Calculated properties

| formula | space group | system | functional | remark | result | observed |
|---|---|---|---|---|---|---|
| 4H-SiC | #186 | Mg–H defect pair (Mg$_{Si}$–H$_{i}$) | hybrid DFT (HSE06) | - | transition level above valence band (+1/0) 0.24 eV; transition level below conduction band (+1/0) 2.90 eV; transition level above valence band (0/-1) 0.65 eV; transition level below conduction band (0/-1) 2.49 eV | - |
| orthorhombic MgSiP$_2$ | #33 | self-trapped electron polaron | DFT (r2SCAN) | no self-trapped carrier was found | trapping energy 0.00 eV | - |
| SrSnSi3O9 | P-6c2 | N on O's site, site 6k at 0.42 0.29 0.25, in the growth that favours it most | r²SCAN with HSE06 band edges | further charges may be stable | formation energy with Fermi level at valence band top (charge 0) 3.24 eV; formation energy with Fermi level at valence band top (charge -1) 6.02 eV | - |
| FeTe | Cmme | (001) surface, ending in Te over 2 Fe, from the bulk band edges | hybrid DFT (HSE06) | - | electron affinity 4.0 eV | - |
| tetragonal La$_5$Li$_5$Si$_4$N$_{12}$ | #117 | Cr atom occupying a Li lattice site, on the 2c site with fractional coordinates (0, 0.5, 0) | r²SCAN with HSE06 band edges | - | zero phonon line (electron capture at charge +2) 1.77 eV; relaxation energy (electron capture at charge +2) 0.72 eV; mean phonon energy (electron capture at charge +2) 68 meV; lower bound on the Huang Rhys factor (electron capture at charge +2) 10.6; classical barrier to nonradiative capture (electron capture at charge +2) 0.39 eV; emission peak if radiative (electron capture at charge +2) 1.05 eV | - |
| monoclinic Ga$_2$O$_3$ | - | N–vacancy defect pair (N$_{O}$–v$_{Ga}$) | PBE0 | N_O–v_Ga(+1) can rearrange into a lower defect; N_O–v_Ga can rearrange into a lower defect; v_Ga(+1) can rearrange into a lower defect; the host may rearrange around v_Ga(+1); v_Ga can rearrange into a lower defect | binding energy (positive if they attract) (N_O(0) + v_Ga(+1) → N_O–v_Ga(+1)) 4.56 eV | - |
| monoclinic HfO$_2$ | #14 | In–Ta defect pair (In$_{Hf}$–Ta$_{Hf}$) | DFT (r2SCAN) | - | lowest energy found relative to the nearest pair (charge 0, 4.54 Å apart) 0.15 eV | - |
| orthorhombic Ga$_2$S$_3$ | #44 | N atom occupying a S lattice site, 4d position, fractional coordinates 0, 0.33, 0.24 | r²SCAN with HSE06 band edges | further charges may be stable | zero phonon line (electron capture at charge 0) 1.94 eV; relaxation energy (electron capture at charge 0) 0.70 eV; mean phonon energy (electron capture at charge 0) 31 meV; lower bound on the Huang Rhys factor (electron capture at charge 0) 22.4; classical barrier to nonradiative capture (electron capture at charge 0) 0.55 eV; emission peak if radiative (electron capture at charge 0) 1.24 eV | - |
| Li2ZnSnSe4 | Pc | Sn on Zn's site | hybrid DFT (HSE06) | - | transition level above valence band (+2/+1) 1.27 eV; transition level below conduction band (+2/+1) 1.30 eV; transition level above valence band (+1/0) 1.46 eV; transition level below conduction band (+1/0) 1.12 eV; transition level above valence band (0/-1) 2.56 eV; transition level below conduction band (0/-1) 0.02 eV | - |
| K3HSe2O8 | C2/c | (001) surface, ending in half a plane of K over K and 2 O, from the bulk band edges | DFT (r2SCAN) | - | electron affinity 1.4 eV | - |
| YCoC | P42/mmc | - | DFT (r2SCAN) | - | formation energy -0.4 eV/atom | - |
| hexagonal WSe$_2$ | #194 | migration of the B interstitial, bulk 2H, +1 charge state | DFT (r2SCAN) | - | migration barrier (within the (0 0 1) plane) 0.84 eV; upper bound on the migration barrier (in all three dimensions) 1.80 eV | - |
| PrCoSb2 | P4/nmm | (100) surface, ending in PrCoSb2 over PrCoSb2 | DFT (r2SCAN) | - | outer atoms move out from slab middle (Co) -0.22 Å; outer atoms move out from slab middle (Pr) -0.13 Å | - |
| Cr$_{0.75}$Ti$_{0.25}$N | #225 | random solid solution | DFT (r2SCAN) | - | mixing energy 40.7 meV/atom; interaction parameter 0.434 eV per shared site; density 5.95 g/cm³; volume above Vegard's law 0.5 % | - |
| cubic PtLi$_2$Sb (110) | #216 | PtLi2Sb-terminated, with PtLi2Sb beneath | DFT (r2SCAN) | - | outer atoms move out from slab middle (Pt) -0.36 Å; outer atoms move out from slab middle (Sb) 0.22 Å | - |
| rutile TiO$_2$ | #136 | Ga–Ga defect pair (Ga$_{Ti}$–Ga$_{Ti}$) | DFT (r2SCAN) | sensitive to the host's soft mode; Ga_Ti–Ga_Ti can rearrange into a lower defect | binding energy (positive if they attract) (Ga_Ti(-1) + Ga_Ti(-1) → Ga_Ti–Ga_Ti(-2)) 0.14 eV | - |
| A7 P (0001) | #166 | P-terminated, with P beneath | r²SCAN+rVV10 | - | work function 4.6 eV | P (orthorhombic black phosphorus, Cmce): work function 4.11 eV (UPS) |
| Ti2GeSi | Amm2 | (001) surface, ending in Si over Ti | DFT (r2SCAN) | - | work function 4.6 eV | - |
| orthorhombic Sc$_2$SrS$_4$ | #62 | Zr atom occupying a Sc lattice site, on the 4c site with fractional coordinates (0.08, 0.25, 0.9) | r²SCAN with HSE06 band edges | further charges may be stable | unpaired electrons (charge +1) 0.00; unpaired electrons (charge 0) 1 | - |
| rhombohedral ZrCaO$_3$ (10$\bar{1}$4) | #167 | O-terminated, with CaZrO beneath, from the bulk band edges | DFT (r2SCAN) | - | ionization energy 6.4 eV | - |
| BiO2 | C2/c | O migration by the vacancy mechanism, charge: -2, path: the easiest that leads in all three directions | r²SCAN on a learned potential's paths | - | migration barrier in all three directions 1.04 eV | - |
| Mn2SnS4 | Cmmm | (201) surface, ending in Mn2SnS4 over Mn2SnS4 | DFT (r2SCAN) | - | outer atoms move out from slab middle (Sn) -0.19 Å; outer atoms move out from slab middle (Mn) -0.21 Å | - |
| monoclinic SnHgCu$_2$Te$_2$S$_2$ (100) | #5 | terminated by a half-occupied layer of Cu, with Te beneath | r²SCAN+rVV10 | - | surface energy 0.4 J/m2 | - |
| monoclinic V$_3$Te$_4$ | #12 | Te vacancy (Va$_{Te}$) diffusion, path: the easiest that leads in all three directions | r²SCAN on a learned potential's paths | - | migration barrier in all three directions 1.75 eV | - |
| NaCa2Si3O8(OH) | P-1 | F on O's site, site 2i at 0.37 0.71 0.35 | r²SCAN with HSE06 band edges | - | transition level above valence band (+1/-1) 5.28 eV; transition level below conduction band (+1/-1) 1.48 eV | - |
| orthorhombic TiSe (101) | #62 | Se-terminated, with Ti$_2$Se beneath | DFT (r2SCAN) | - | surface energy 0.8 J/m2 | - |
| tetragonal AlCu$_2$BS$_4$ | #82 | missing Cu atom, growth environment most conducive to this defect, lattice site 2c (0, 0.5, 0.25) | r²SCAN with HSE06 band edges | - | formation energy with Fermi level at valence band top (charge 0) 0.99 eV; formation energy with Fermi level at valence band top (charge -1) 1.18 eV | - |
| tetragonal Cu$_2$La$_2$O$_2$TeS | #99 | N atom occupying a S lattice site, optimal growth conditions for forming the defect | r²SCAN with HSE06 band edges | further charges may be stable | formation energy with Fermi level in mid gap 3.08 eV | - |
| monoclinic Al$_2$InAs$_3$ | #9 | As self-interstitial | r²SCAN+rVV10 with HSE06 band edges | further charges may be stable | transition level above valence band (0/-1) 0.86 eV; transition level below conduction band (0/-1) 1.18 eV | - |
| β-MoMgO$_4$ (110) | - | O-terminated, with O and Mg beneath, from the bulk band edges | hybrid DFT (HSE06) | - | ionization energy 8.0 eV | - |
| tetragonal PdSrF$_4$ | #140 | neutral missing F atom, F-rich conditions | DFT (r2SCAN) | - | formation energy 4.2 eV | - |
| LiNb$_{0.125}$Ta$_{0.875}$O$_3$ | #161 | random solid solution | hybrid DFT (HSE06) | - | calculated band gap 5.2 eV | - |